Calculated properties

## ZrTaSi2 in Amm2
DFT (PBE) results
volume: 16.9 Å³ per atom

## TaNbO5 in Pmc2_1
SevenNet-0 (machine-learned potential) results
volume: 18.7 Å³ per atom

## ZrHfO4 in P-4m2, under biaxial strain of +2% in the (001) plane
optB88-vdW results
volume: 11.6 Å³ per atom

## Ge3Si3N8 in Pm, -2% uniaxial strain parallel to [001]
DFT (PBEsol) results
volume: 11.3 Å³ per atom

## Ba4CaZr5O15 in Cmmm, -1% uniaxial strain parallel to [001]
DFT (PBE) results
volume: 14.8 Å³ per atom

## Be3MnAu3Hg in R3, under biaxial strain of +1.5% in the (0001) plane
PET-OMat-S (machine-learned potential) results
volume: 14.9 Å³ per atom

## VPtSi in P-62m
DFT (PBE) results
remark: not the ground state
volume: 14.4 Å³ per atom

## Ta4WZrC6 in P3m1
DFT (PBEsol) results
volume: 11.1 Å³ per atom

## WMoGeSi3 in Amm2
WC results
volume: 13.8 Å³ per atom

## Co2NiSi6 in Immm
DFT (PBEsol) results
volume: 12.6 Å³ per atom

## NaAuTe in P63/mmc
PET-OMat-S (machine-learned potential) results
volume: 27.9 Å³ per atom
experiment: volume = 25.54 Å³/atom (diffraction)

## Hf2Ti3SiCN3 in Imm2, at 1.5 GPa
DFT (PBEsol) results
volume: 12.4 Å³ per atom

## Sc3InN4 in C2/m, under biaxial strain of -1.5% in the (001) plane
SevenNet-0 (machine-learned potential) results
volume: 11.6 Å³ per atom

## Ni4AgCuSn2 in P4/mmm, under biaxial strain of -2% in the (100) plane
SevenNet-l3i5 (machine-learned potential) results
volume: 13.9 Å³ per atom

## LaSnPt2 in P4/mmm
DFT (PBE) results
volume: 21.9 Å³ per atom

## Ga2Al3As5 in I-4m2
GFN1-xTB (tight binding) results
volume: 22.6 Å³ per atom

## LiAgCl2 in P4/mmm
DFT (PBEsol) results
volume: 17.7 Å³ per atom

## YAl4BN6 in P3m1
SevenNet-0 (machine-learned potential) results
volume: 11.0 Å³ per atom

## Mn3SiC in I4/mcm
DFT (PBE) results
volume: 10.6 Å³ per atom

## In5P4As in I-4m2
DFT (PBE) results
volume: 27.0 Å³ per atom

## Ba2ZrSnO6 in Fm-3m
DFT (PBE) results
volume: 14.8 Å³ per atom

## hexagonal tungsten carbide in P-6m2, under biaxial strain of -3% in the (0001) plane
DFT (PBEsol) results
volume: 9.8 Å³ per atom
experiment: unstrained WC (P-6m2): volume = 10.32 Å³/atom (diffraction)

## titanium monosulfide in Cmcm
PET-MAD-S 1.6 (machine-learned potential) results
volume: 14.9 Å³ per atom
experiment: TiS (R-3m): volume = 14.86 Å³/atom (diffraction)

## wurtzite zinc sulfide
PBE+D3(BJ) results
volume: 19.4 Å³ per atom
experiment: volume = 19.81 Å³/atom (diffraction)

## MgZnAl4O8 in F-43m, at 20 GPa
DFT (PBE) results
volume: 8.9 Å³ per atom

## YInAl2N4 in P4/mmm
DFT (PBEsol) results
volume: 11.3 Å³ per atom

## SrPbTi2O6 in Amm2
MACE-MPA-0 (machine-learned potential) results
volume: 12.7 Å³ per atom

## fcc cobalt
revPBE results
volume: 11.1 Å³ per atom
experiment: volume = 11.13 Å³/atom (diffraction)

## tantalum carbide in P6_3/mmc, pressure: 10 GPa
DFT (PBEsol) results
volume: 11.2 Å³ per atom
experiment: TaC (Fm-3m) at ambient pressure: volume = 11.04 Å³/atom (diffraction)

## Hf3ZrN4 in Imm2
PET-OMat-S (machine-learned potential) results
volume: 11.8 Å³ per atom

## CaF2-type cobalt disilicide, under biaxial strain of -3% in the (001) plane
DFT (PBE) results
volume: 12.6 Å³ per atom
experiment: unstrained CoSi2 (Fm-3m): volume = 12.87 Å³/atom (diffraction)

## NbMoS3Se in P3m1, at 0.5 GPa
r²SCAN+D3(BJ) results
volume: 19.1 Å³ per atom